First-principles data

NaCeP2Se6 in P21/c / r²SCAN0 / calculated Eg (direct) 3.97 eV
m-zirconia / B3LYP / volume per atom 12.0 Å³/atom; vs measured: volume 11.72 Å³/atom (diffraction)
kesterite-type CZTS / rev-vdW-DF2 / volume per atom 20.1 Å³/atom; vs measured: volume 20.02 Å³/atom (293 K, diffraction)
fluorite-type cobalt disilicide in Fm-3m / DFT-r2SCAN / lattice parameter along the a axis 5.318 Å; vs measured: a = 5.365 Å (fluorite, 298 K)
lanthanum hexaboride in Pm-3m / SCAN / volume per atom 10.2 Å³/atom; vs measured: volume 10.26 Å³/atom (diffraction)
Re2Al in I4/mmm / DFT-PBEsol / volume per atom 14.1 Å³/atom
2H-molybdenum diselenide in P63/mmc, lattice parameters and atomic positions from r2SCAN+rVV10 / DD-RSH-CAM with spin-orbit coupling / calculated Eg (direct) 1.72 eV; vs measured: smallest direct gap 1.47 eV (single crystal, optical absorption)
perovskite samarium scandate / DFT-PBEsol / effective isotropic shear modulus μ 86.3 GPa / polycrystalline Young's modulus E 222 GPa / Poisson's ratio of a randomly oriented polycrystal 0.289 / elastic constant C11 310 GPa / elastic constant C12 121 GPa / elastic constant C13 134 GPa
cesium dihydrogen phosphate in P21/m / HSEsol / calculated bandgap 7.08 eV
body-centered cubic potassium / BLYP / lattice parameter along the a axis 5.328 Å; vs measured: a = 5.32 Å (bcc)
jalpaite (Ag3CuS2) / BLYP (remark: it relaxed far from the starting structure) / volume per atom 23.3 Å³/atom; vs measured: volume 18.41 Å³/atom (diffraction)
OsO4 in C2/c / HSEsol / E_form -0.77 eV/atom; vs measured: formation enthalpy -394.1 kJ/mol